vdW-DF gives cubic Li3NbS4 in P-43m, No. 215 a volume of 28.0 Å³/atom.
MACE-MPA-0 (machine-learned potential) gives rhombohedral RbTlS in R3m, No. 160 a volume of 36.1 Å³/atom.
DFT (LDA) gives tetragonal SrO2 in P4_2/mnm, No. 136 a volume of 14.4 Å³/atom. Experiment gives SrO2 (I4/mmm) a volume of 13.76 Å³/atom (diffraction).
rVV10 gives rhombohedral GeSb2Se4 in R-3m, No. 166 (-0.75% uniaxial strain along [0001]) a volume of 26.8 Å³/atom.
DFT-PBEsol predicts that orthorhombic Hf4Si3Ge in Pmm2, No. 25 has a volume of 19.7 Å³/atom.
DFT-HSE06 gives ZnAl2O4 spinel in Fd-3m (-2.25% uniaxial strain along [110]) a volume of 9.3 Å³/atom. In experiments on unstrained ZnAl2O4 (Fd-3m), the volume is 9.44 Å³/atom (diffraction).
DFT-r2SCAN gives rhombohedral Pb2Cd2S3Se in R-3m, No. 166 a volume of 23.9 Å³/atom.
DFT-PBEsol predicts that tetragonal LaAg3Si in I4mm, No. 107 has a volume of 20.5 Å³/atom.
DFT-PBEsol predicts that hexagonal FeSe in P6_3/mmc, No. 194 has a volume of 14.5 Å³/atom. Experiment gives it a volume of 17.02 Å³/atom (diffraction).
WC gives rhombohedral MgCd2ZnTe4 in R3m, No. 160 a volume of 32.8 Å³/atom.
MS0 predicts that cubic InNbCu4 in F-43m, No. 216 has a volume of 13.8 Å³/atom.
MS-PBEl predicts that tetragonal Ta4W3 in I4/mmm, No. 139 has a volume of 16.7 Å³/atom.